Simulation summary

We ran DFT-PBEsol on CaRu2Zn2B [P4/mmm, tetragonal] and found that its B_0 is 126 GPa.
We ran DFT-r2SCAN on Mg3BN3 [P4/mmm] (+2.4% uniaxial strain along [001]) and found that its atomic volume is 11 Å³ per atom. Measurements on unstrained Mg3BN3 (P63/mmc) find a volume of 12.46 Å³/atom (diffraction).
We ran DFT-HSE06 on Be2Cd3STe4 [Imm2] (at 2 GPa) and found that its theoretical direct gap E_g,dir is 1.927 eV.
We ran DFT-HSE06 on YSc2InN4 [Cmmm, orthorhombic] and found that its formation energy is -1.4 eV per atom.
We ran DFT-r2SCAN on CsGeTlCl6 [P312] and found that its lowest zone-center optical phonon frequency (negative if imaginary) is -34.14 cm-1, its average ε_∞ is 3.026 and its long-wavelength refractive index n_∞ averaged over polarisation directions is 1.740.
When Ce2N2Se [P-3m1, trigonal] (-3% biaxial strain in the (0001) plane) is calculated with DFT-HSE06 (remark: without LO-TO splitting), the highest phonon wavenumber at q = 0 (without LO–TO splitting) is 475 cm-1.
We ran DFT-HSE06 on SnCSi [P3m1, trigonal] and found that its density of states within about 0.2 eV of the Fermi energy is 0.242 states/eV per atom.
When Sn2TiS2Se4 [P-3m1, trigonal] (-1.5% biaxial strain in the (0001) plane) is calculated with CAM-B3LYP, the theoretical energy gap is 3.1 eV.
We ran WC on La2SbTe [P4/mmm, tetragonal] and found that its atomic volume is 33 Å³ per atom.
When ScTiMo4 [F-43m, cubic] is calculated with DFT-HSE06, the atomic volume is 17 Å³ per atom.
When NaRhS2 [P-3m1, trigonal] (+1% uniaxial strain along [11-20]) is calculated with DFT-PBEsol (remark: without LO-TO splitting), the highest phonon wavenumber at q = 0 (without LO–TO splitting) is 327 cm-1.
When PtO2 [P-3m1] (on the lattice of NiO2) is calculated with HSE06+D3, the mean NN distance is 1.969 Å and the ⟨d_NN⟩ (Pt site, 6-fold coordination) is 1.969 Å.
When SrGe2Te3 [P-3m1, trigonal] is calculated with MS-B86bl, the atomic volume is 30 Å³ per atom.
We ran DFT-r2SCAN on davemaoite (CaSiO3) [Pm-3m, cubic] (+2% uniaxial strain along [001]) and found that its static ε_r is 22. When unstrained CaSiO3 (wollastonite, P-1) is measured, the static permittivity is 6 (at 10 kHz).
When HfNb5Pd2 [Immm] is calculated with DFT-PBEsol, the lowest zone-center optical phonon frequency (negative if imaginary) is 65.11 cm-1.
We ran MS0 on ordered InP0.5Sb0.5 [R3m, rhombohedral] and found that its atomic volume is 30 Å³ per atom.
When LuAu5 [F-43m, cubic] is calculated with DFT-HSE06, the atomic volume is 19 Å³ per atom.
When Li2Ga [Cmcm, orthorhombic] (-2% uniaxial strain along [010]) is calculated with DFT-HSE06 (remark: without LO-TO splitting), the highest phonon wavenumber at q = 0 (without LO–TO splitting) is 419 cm-1.
When Ba4MgAl [P4/mmm] (on the lattice of Ba4MgIn) is calculated with DFT-r2SCAN, the theoretical energy gap is 0.0 eV.
When Nb5Pt [Cmmm] is calculated with PET-OMat-S (machine-learned potential), the G_Hill is 53.01 GPa, the Hill-averaged Young's modulus is 145.4 GPa, the Hill-averaged Poisson ratio is 0.371, the longitudinal wave speed c_L in a polycrystal is 5.020 km s⁻¹, the aggregate shear-wave velocity V_S is 2.271 km s⁻¹ and the elastic Debye temperature θ_D is 292.2 K.
We ran HSE12 on TaNi2 [Cmmm] and found that its theoretical energy gap is 0.0 eV.
When V2NiSi2 [Immm, orthorhombic] (on the lattice of Nb2NiSi2) is calculated with DFT-PBEsol, the density of states within about 0.2 eV of the Fermi energy is 0.589 states/eV per atom.
We ran MACE-MPA-0 (machine-learned potential) on hcp Cd [P63/mmc] (-2.25% uniaxial strain along [11-20]) (remark: without LO-TO splitting) and found that its highest phonon wavenumber at q = 0 (without LO–TO splitting) is 85 cm-1.
We ran r2SCAN+SOC on HfTiSi [P4/nmm, tetragonal] and found that its atomic volume is 17 Å³ per atom.
When CuAgHgSiTe4 [I-4, tetragonal] is calculated with DFT-HSE06, the theoretical direct gap E_g,dir is 0.708 eV.
We ran DFT-PBEsol on Ca2Ni3Sn [R-3m] and found that its atomic volume is 17 Å³ per atom.
When Ga5Al2SbAs6 [R3m, rhombohedral] is calculated with DFT-HSE06, the theoretical energy gap is 0.6 eV.
We ran DFT-PBEsol on SnCu [Cmcm, orthorhombic] and found that its atomic volume is 18 Å³ per atom. In experiments on SnCu (P63/mmc), the volume is 19.33 Å³/atom (diffraction).
When Ru5Cu3 [Amm2, orthorhombic] is calculated with DFT-PBEsol, the atomic volume is 13 Å³ per atom.
We ran DFT-HSE06 on YLu3Sb2Se2 [Cm, monoclinic] and found that its theoretical energy gap is 0.0 eV.
When WPtAg [P4/nmm] is calculated with rev-vdW-DF2, the density of states within about 0.2 eV of the Fermi energy is 0.411 states/eV per atom.
We ran Stillinger-Weber (force field) on CdZn3Se3Te [Cm, monoclinic] (+1.5% uniaxial strain along [001]) and found that its atomic volume is 26 Å³ per atom.